crystal & symmetry & system & theory & result \\
\hline
corundum-type Mg$_{4}$O$_{9}$Ta$_{2}$ & - & - & a hybrid's calculation of manganese's light (HSE06 ΔSCF on r2SCAN+U's structure, scaled to measurement) & luminescence energy of divalent manganese 1.885 eV \\
Au$_{4}$Si$_{2}$Y & Cmmm, no. 65 & (150) surface plane & r2SCAN meta-GGA & surface energy per unit area 1.0 J/m² \\
NdGaTe2 & R-3m & - & r2SCAN meta-GGA & bulk modulus K 31 GPa \\
Ga$_{2}$O$_{6}$Sr$_{3}$ & P2$_{1}$/c, no. 14 & - & r2SCAN meta-GGA & modulus of elasticity in shear 35 GPa; Young's modulus of elasticity 90 GPa \\
Ca$_{2}$S$_{4}$Si & Pnma, no. 62 & - & r2SCAN+rVV10 & elongation of the Wulff shape 1.08; equilibrium morphology flatness 1.043; relative area of the most exposed facet family in the Wulff construction 33 %; Wulff-averaged surface energy 0.68 J/m²; formation energy at a particle size of 5 nm -1.643 eV/atom; equilibrium morphology sphericity 0.94 \\
GeSi7 & P-43m & neutral Si vacancy, Si-rich & r2SCAN meta-GGA & E$_{f}$ 3.8 eV \\
BaLu$_{2}$O$_{4}$ & Cmcm, no. 63 & (110) surface plane & r2SCAN meta-GGA & surface energy per unit area 1.0 J/m² \\
Ba$_{2}$O$_{4}$Ti & P2$_{1}$/c, no. 14 & - & the study of doping limits (r2SCAN, against HSE06's band edges) & n-type Fermi-level limit below E$_{C}$ 0.32 eV; Fermi-level limit for hole doping, measured upward from the top of the valence band 1.13 eV \\